Formula  Symmetry  Case  Theory  Result  lab value
BaAg₂SiS₄  I4̄2m, tetragonal  -  HSE  calculated bandgap 2.02 eV  band gap 2.2 eV (powder, diffuse reflectance)
La₃ScAs₄  R3̄m, rhombohedral  -  r²SCAN+rVV10  ρ 5.85 g/cc; formation energy with respect to competing phases 44 meV per atom; cohesive energy 5.38 eV/atom; DOS at the Fermi level 0.06 per eV per atom  -
Cr₂Se₂IBr  Pm, monoclinic  -  r²SCAN+rVV10  ρ 5.27 g/cc; formation energy with respect to competing phases 24 meV per atom; cohesive energy 3.47 eV/atom  -
MgCrSi  P4/nmm, tetragonal  -  r²SCAN  maximum local moment m_max 2.73 μB; magnetization 0.00 T; Fermi-level spin polarization magnitude 0.00 %; energy change from FM to the most stable non-FM ordering -136 meV per magnetic atom  -
AlSbO4  R32  -  r²SCAN  formation energy per atom -1.97 eV/atom  -
BaGeO₂(SO₄)  Cmcm, orthorhombic  -  r²SCAN  V/N 13.9 Å^3/atom  -
Ca3PtAs2  Pnma  -  G0W0 with spin-orbit coupling  calculated bandgap 0.48 eV  -
ZnSc₂TeO₆  Pnma, orthorhombic  no spin  r²SCAN+rVV10  formation energy per atom -2.58 eV/atom  -
B₃N₃I₂  Pc, monoclinic  -  HSE  calculated bandgap 1.55 eV  -
RuNb₂O₆  P4₂/mnm, tetragonal  -  r²SCAN  V/N 11.5 Å^3/atom  -
MgTi₃O₄  P1̄, triclinic  -  r²SCAN+U  maximum local moment m_max 0.89 μB; magnetization 0.00 T  -
YRuO₄  P2/c, monoclinic  -  r²SCAN+rVV10  formation energy per atom -2.33 eV/atom  -